Simulation summary

MoPtNi₂ (Pmm2) by PBEsol => bulk resistivity at room temperature 29.4 micro-ohm cm
Ti₂PtRhCu₂Al₂ (P4̄m2) by PBEsol => bulk resistivity at room temperature 76.6 micro-ohm cm
Hf₂MoAg (P4/mmm) by PBEsol => bulk resistivity at room temperature 21.7 micro-ohm cm
ZrMo₄VN₆ (R3) by r2SCAN => bulk resistivity at room temperature 54.6 micro-ohm cm
Ta₂V₃Ge (R3̄m) by PBEsol => bulk resistivity at room temperature 68.8 micro-ohm cm
AlPd₂Ga (Cmcm), on the lattice of MgPd2Ga by PBEsol => bulk resistivity at room temperature 21.5 micro-ohm cm
Cd2PtAg (Pmmm) by PBEsol => bulk resistivity at room temperature 5.9 micro-ohm cm
BaIrRhP₂ (I4̄m2) by PBEsol => bulk resistivity at room temperature 32.9 micro-ohm cm
BaNiZnAs2 (I-4m2) by PBEsol => bulk resistivity at room temperature 58.0 micro-ohm cm
Sr₂ZnAl₇ (P4̄m2) by r2SCAN => bulk resistivity at room temperature 18.8 micro-ohm cm
HfNb₂Mo₃ (P4/mmm) by r2SCAN => bulk resistivity at room temperature 13.6 micro-ohm cm
HfTiNS (P6₃mc) by r2SCAN => bulk resistivity at room temperature 27.3 micro-ohm cm
TiW₅ (P3̄m1) by r2SCAN => bulk resistivity at room temperature 5.7 micro-ohm cm
Sr₃CaZn₂ (P4/mmm) by r2SCAN => bulk resistivity at room temperature 32.4 micro-ohm cm
AlCo₆P₄ (P6̄m2) by r2SCAN => bulk resistivity at room temperature 90.4 micro-ohm cm
BaNbNiAs2 (I-4m2) by r2SCAN => bulk resistivity at room temperature 126.7 micro-ohm cm
YCuAg (C2/m) by r2SCAN => bulk resistivity at room temperature 17.9 micro-ohm cm
NbO (Pm-3m), at 10 GPa by r2SCAN => bulk resistivity at room temperature 15.6 micro-ohm cm; vs experiment: NbO (Pm-3m) at ambient pressure: resistivity 21 μΩ cm (295 K)
V₂GeSi₃ (Amm2) by r2SCAN => bulk resistivity at room temperature 12.2 micro-ohm cm
AgAl₅ (P4/mmm) by PBEsol => bulk resistivity at room temperature 4.8 micro-ohm cm
ZrTiZn₂Si₄ (P4mm) by PBEsol => bulk resistivity at room temperature 41.7 micro-ohm cm
BaInCu2 (R3m) by PBEsol => bulk resistivity at room temperature 25.3 micro-ohm cm
Sc₄P₃Se (Pm3̄m) by r2SCAN => bulk resistivity at room temperature 15.6 micro-ohm cm
Zr3In (Pmmm) by PBEsol => bulk resistivity at room temperature 51.0 micro-ohm cm